Simulation summary

LAK gives Cd$_{2}$Zn$_{2}$S$_{3}$Te (Pmmm, No. 47) (keeping the Cd$_{2}$Sn$_{2}$S$_{3}$Te lattice) an average DOS within approximately ±0.2 eV of the Fermi level of 0.121 states/eV per atom.
PBEsol+D3(BJ) predicts that Al$_{4}$PAs$_{3}$ (Pmm2, No. 25) (-0.8% (001) biaxial strain) has a cell volume per atom of 22 Å³ per atom.
PET-OMAD-S (machine-learned potential) predicts that ScAlIn2O6 (R3) has a cell volume per atom of 11 Å³ per atom.
rVV10 predicts that PbNiHfO$_{4}$ (I4mm, No. 107) has a cell volume per atom of 13 Å³ per atom.
PBE gives CsBiO$_{2}$ (C2/c, No. 15) (keeping the RbBiO$_{2}$ lattice) a min. optical phonon freq. at Γ (imag. as negative) of 47.31 cm-1.
r2SCAN gives Si$_{3}$C (P$\bar{4}$m2, No. 115) (+3.6% (001) biaxial strain) an out-of-plane strain ε$_{⊥}$ for the (001) orientation of -2.261 %.
PBE predicts that Cs$_{2}$Se (P6$_{3}$/mmc, No. 194) (at a pressure of 0.5 GPa) has an effective mass of electrons of 0.27 m₀.
PBE+D3 gives LiC (Immm, No. 71) (-1.2% (001) biaxial strain) an E$_{strain}$ of 1.425 meV atom⁻¹ and an avg. in-plane stress (+ = tension) of -1.588 GPa.
PBEsol gives YPdBi (F$\bar{4}$3m, No. 216) (keeping the YNiBi lattice) a Poisson's ratio from the Hill-averaged bulk and shear moduli of 0.327, a longitudinal wave speed c$_{L}$ in a polycrystal of 4.624 km/s, a shear sound speed (polycrystalline) of 2.346 km/s and a θ$_{D}$^el of 280.2 K.
LDA predicts that WO$_{3}$ (Pm$\bar{3}$m, No. 221) (+0.8% uniaxial deformation along [001]) (remark: without LO-TO splitting) has a highest Γ-point phonon frequency of 603 cm-1.
PBE+D3(BJ) predicts that HfZrS3Se (P3m1) (+1% uniaxial strain along [0001]) has a calculated band gap of 0.4 eV.
r2SCAN+rVV10 predicts that GaBN$_{2}$ (P$\bar{6}$2m, No. 189) has a lattice parameter a of 4.928 angstrom, a unit-cell edge length c of 6.407 angstrom, a mass density of 4.013 g/cm³, a nearest-neighbor distance averaged over all atoms of 1.559 angstrom, a smallest first-neighbour distance of gallium of 1.772 angstrom and a maximum first-shell bond length around gallium of 1.913 angstrom.
HSE06@PBE gives Zn4SSe3 (Cm) a calculated lowest direct bandgap of 2.546 eV.
HSE06@PBE predicts that a 2D sheet of CdSeMoO$_{6}$ (ε$_{biax}$ = -3% in plane) has an ionization potential (IP) of 9.6 eV.
PBE gives Au7In3Sn2Bi3 (P3m1) (-1.5% biaxial strain in the (0001) plane) a lattice parameter a of 4.551 angstrom, a unit-cell edge length c of 21.12 angstrom, a mass density of 11.34 g/cm³, a nearest-neighbor distance averaged over all atoms of 2.885 angstrom, a smallest first-neighbour distance of gold of 2.775 angstrom and an out-of-plane strain ε$_{⊥}$ for the (0001) orientation of 3.038 %.
optB88-vdW predicts that TlAlSSe (R3m, No. 160) (biaxially strained by +2.25% in the (0001) plane, cell otherwise fixed) has a min. optical phonon freq. at Γ (imag. as negative) of 43.37 cm-1.
PBE gives CaFe2O4 (P-1) (remark: not the ground state) a formation energy from the elements of -1.7 eV atom⁻¹. In the lab, CaFe2O4 (Pnma) shows a formation enthalpy of -1476.5 kJ/mol (298 K).
PET-MAD-S 1.6 (machine-learned potential) predicts that NaAuBr$_{3}$ (C2/m, No. 12) (+1.12% [001]/[010] shear strain) has an E$_{strain}$ of 0.082 meV atom⁻¹ and a shear stress of 0.067 GPa.
PBE predicts that M'-YTaO$_{4}$ (remark: doubtful: it includes the strain energy of another functional's geometry) has a formation energy from the elements of -3.3 eV atom⁻¹. Experiment gives it a formation enthalpy of -2067 kJ/mol (M' monoclinic, powder, 298 K, oxide melt solution calorimetry with literature oxide enthalpies).
PBE predicts that PbCdSSe (P3m1, No. 156) (+0.5% uniaxial deformation along [11$\bar{2}$0]) has a calculated band gap of 0.6 eV.
PBE+D3(BJ) gives MoReS4 (P-3m1) a lattice parameter a of 3.147 angstrom, a unit-cell edge length c of 23.85 angstrom, a mass density of 6.663 g/cm³ and a nearest-neighbor distance averaged over all atoms of 2.395 angstrom.
PBEsol gives CaBaHf$_{2}$O$_{6}$ (Amm2, No. 38) a formation energy from the elements of -3.5 eV atom⁻¹.
r2SCAN+rVV10 predicts that CoFe (Imma, No. 74) has a magnetic moment of 2.3 μB/atom. As measured, CoFe (phase not stated) has a saturation moment per atom of 2.4 μB (293 K).
PBEsol gives TlYGe$_{2}$N$_{4}$ (I$\bar{4}$, No. 82) a m$_{h}$* (harmonic average over directions) of 0.958 m₀.